DFT results

PBEsol predicts that Pt4Ni3Sn (I4/mmm, tetragonal) has a lattice parameter a of 3.896 Å, a unit-cell edge length c of 14.62 Å, a crystal density of 16.09 g cm⁻³, an average nearest-neighbour interatomic distance of 2.627 Å and a minimum nearest-neighbour distance of 2.589 Å.
EV93 gives a sheet of TiP2S6 (R3) (2 layers) an ionization potential of 6.15 eV.
PBEsol gives neutral interstitial iridium (Ir_{i}) in fcc Ir (27-atom cell, chemical potentials of the pure elements) an E_form of 11.75 eV.
r2SCAN predicts that an antimony dopant on a selenium site (Sb_{Se}) (next to 3 Mg and 3 Pb) in MgPb3Se2Te2 (R3m, rhombohedral) (1/8 substitution) (remark: doubtful: the moment doesn't fit the electron count, so bands are partly filled on this k-mesh) has a calculated largest energy gap near the Fermi level of 0.668 eV and a calculated gap between the highest occupied and lowest unoccupied levels of 0.000 eV.
LDA gives the (010) arsenopyrite-type FeAsTe surface (t_film = 9.1 Å) a WF of 5.04 eV.
LDA gives MgIr4Zn2Ga (P4/mmm, tetragonal) a density of states within about 0.4 eV of the Fermi energy of 0.609 states/eV per atom.
In the lab, undoped Sr2SnO4 (Cmce) shows an optical gap of 4.6 eV (roughly, at an unstated temperature, by optical absorption). HSE06 gives a neutral strontium monovacancy (V_{Sr}) in Sr2SnO4 (Pbam, orthorhombic) (simulation box of 28 atoms) a calculated largest energy gap near the Fermi level of 2.652 eV, a calculated gap between the highest occupied and lowest unoccupied levels of 0.562 eV, a total magnetization of the cell of 2 Bohr magnetons and a maximum spin magnetic moment on a single atom of 0.610 Bohr magnetons.
PBEsol gives SiSO (I2_12_12_1, orthorhombic) (remark: doubtful: the cell and its end members may not have kept one structure) an energy of mixing ΔE_mix (reference states: SiS2 and SiO2, both in space group I-42d) of 98.98 meV atom⁻¹.
r2SCAN+SOC predicts that a neutral copper monovacancy (V_{Cu}) in AuCuNi3Sn2 (P1, triclinic) (35-atom cell, chemical potentials of the pure elements) (remark: doubtful: it includes the strain energy of another functional's geometry) has an E_form of 0.81 eV.
SevenNet-l3i5 (machine-learned potential) predicts that Fe3Si4 (C2/m, monoclinic) has a V/N of 12.5 Å3/atom.
LDA gives a vanadium dopant on a tungsten site in WPd3Cu2 (P4/mmm, tetragonal) (1/4 substitution) a density of states within about 0.4 eV of the Fermi energy of 0.707 states/eV per atom.
PET-OMat-S (machine-learned potential) gives Ti3Rh3Pt3Cu2Pd (P-1) a K0 of 207 GPa.
HSE06 predicts that a carbon dopant on a silicon site (C_{Si}) (next to 8 Mo and 2 Si) in Mo5Si3 (C2/c, monoclinic) (1/12 substitution) has a density of states within about 0.4 eV of the Fermi energy of 0.503 states/eV per atom.
r2SCAN predicts that neutral lanthanum on the zinc site (La_{Zn}) in LaZnGa3 (P-1, triclinic) (simulation box of 30 atoms) has an average outward relaxation of the first-neighbor shell around the defect of 0.274 Å and a largest displacement magnitude among host-lattice atoms of 1.013 Å.
r2SCAN gives Sc substituting for Pu in PuIr2 (Fd-3m) (1 in 8) a density of states within about 0.4 eV of the Fermi energy of 1.616 states/eV per atom, a degree of spin polarisation around EF of 69.65 %, a total magnetization of the cell of 33.73 Bohr magnetons and a maximum spin magnetic moment on a single atom of 5.183 Bohr magnetons.
r2SCAN gives the (100) surface of Bi2CuO4 (I4/mmm) (3.9 Å film) a specific surface energy of 0.70 J/m^2.